| formula | space group | case | theory | remark | highest Γ-point phonon frequency [cm⁻¹] | observed |
|---|---|---|---|---|---|---|
| Mg2CuO2Cl2 | I4/mmm | - | LDA | doubtful: it relaxed to a cell whose proportions differ from the given one's by over 8%; without LO-TO splitting | 762 | - |
| MoSnS₄ | P6̄m2 | (0001) in-plane biaxial strain of +0.75% | LDA | without LO-TO splitting | 423 | - |
| Sc3BBi | Pm-3m | - | PBEsol | without LO-TO splitting | 517 | - |
| Cu₇Ag₂NiPd₂ | Pmm2 | - | EAM (force field) | without LO-TO splitting | 239 | - |
| antifluorite magnesium plumbide | - | - | PBE | without LO-TO splitting | 195 | - |
| VZr₂HfN₄ | C2/m | - | PET-OMat-S (machine-learned potential) | without LO-TO splitting | 596 | - |
| InGaN2 | P-4m2 | - | PBE | without LO-TO splitting | 588 | - |
| NiAs-type palladium antimonide | - | (101̄0) in-plane biaxial strain of +3% | MACE-MPA-0 (machine-learned potential) | without LO-TO splitting | 155 | - |
| InS (indium monosulfide) | I4/mcm | - | PBEsol | without LO-TO splitting | 331 | InS (Pnnm): highest zone-centre phonon 317.6 cm⁻¹ (single crystal, 300 K, Raman scattering) |
| Al₄Ni₂CoCu | Pmmm | - | PET-OMat-S (machine-learned potential) | without LO-TO splitting | 359 | - |
| rutile titanium dioxide | - | (001) in-plane biaxial strain of -0.5% | revPBE | without LO-TO splitting | 764 | unstrained TiO2 (rutile, P42/mnm): highest zone-centre phonon 826 cm⁻¹ (B2g, highest Raman-active mode) |
| Ta₃HfC₄ | Pm3̄m | - | PBE | without LO-TO splitting | 647 | - |
| NbTaMgO₆ | P4̄2₁m | [001] axis strained uniaxially by -0.8% | PBEsol | without LO-TO splitting | 868 | - |
| AlIn3P4 | P-43m | - | PBE | without LO-TO splitting | 379 | - |
| Al2Sn2O7 | C2/m | - | MACE-MPA-0 (machine-learned potential) | without LO-TO splitting | 892 | - |
| NiCrBi₂O₆ | P4mm | - | SevenNet-0 (machine-learned potential) | without LO-TO splitting | 705 | - |
| ordered Sc₀.₅Al₀.₅N | P4/mmm | - | PBE | without LO-TO splitting | 616 | - |
| NbWGe₂Si₂ | Amm2 | - | PET-OMAD-S (machine-learned potential) | without LO-TO splitting | 327 | - |
| AuInO2 | R-3m | - | MACE-MPA-0 (machine-learned potential) | without LO-TO splitting | 532 | - |
| HfV3O8 | P2/m | - | CHGNet 0.3.0 (machine-learned potential) | without LO-TO splitting | 712 | - |
| Sb₂Te₃ (antimony telluride) | R3̄m | - | optB88-vdW | without LO-TO splitting | 161 | highest zone-centre phonon 165 cm⁻¹ (rhombohedral, Raman spectroscopy) |
| VMoSe2 | P-3m1 | - | MACE-MPA-0 (machine-learned potential) | without LO-TO splitting | 216 | - |
| InYN₂ | P4/mmm | - | PBEsol | without LO-TO splitting | 462 | - |
| ordered Sc₀.₅In₀.₅N | R3̄m | - | SevenNet-0+D3(BJ) (machine-learned potential) | without LO-TO splitting | 559 | - |